{"compound": "HfTiO4", "space_group": "I-4m2, tetragonal", "system": "+0.5% biaxial strain in the (110) plane", "method": "CHGNet 0.3.0 (machine-learned potential)", "E_strained − E_unstrained [meV atom⁻¹]": 0.309, "mean in-plane stress σ_∥ (positive = tensile) [GPa]": 0.728}
{"compound": "ZnTlScO4", "space_group": "R3m", "method": "GGA-PBE", "calculated energy gap [eV]": 0.92}
{"compound": "PbHfO2F2", "space_group": "R3m", "method": "GGA-PBEsol", "hole effective mass m_h* harmonically averaged over directions [m₀]": 3.304}
{"compound": "ZrNbO4", "space_group": "P-4m2", "system": "-0.75% biaxial strain in the (001) plane", "method": "revTPSS", "remark": "doubtful: the average over energy may be far from the value at the Fermi level itself, and can even change the other way", "average DOS within approximately ±0.2 eV of the Fermi level [states/eV per atom]": 0.635}
{"compound": "Ti5Mo2C3N4", "space_group": "Cm", "system": "+3% biaxial strain in the (001) plane", "method": "DFT-LDA", "average DOS within approximately ±0.4 eV of the Fermi level [states/eV per atom]": 0.443}
{"compound": "CdPb5O6", "system": "sheet, +1% uniaxial strain in its plane, at right angles to a shortest lattice vector", "method": "revPBE", "EA [eV]": 1.81}
{"compound": "CdZnSe2", "space_group": "P3m1, trigonal", "method": "PBE+D3(BJ)", "wavenumber of the lowest-lying optical phonon at the Brillouin zone centre (negative if imaginary) [cm⁻¹]": 35.37}
{"compound": "FeSi-type OsSi", "space_group": "P213", "method": "GGA-PBEsol", "average volume per atom [Å³/atom]": 13.4, "lab value": "volume 13.22 Å³/atom (diffraction)"}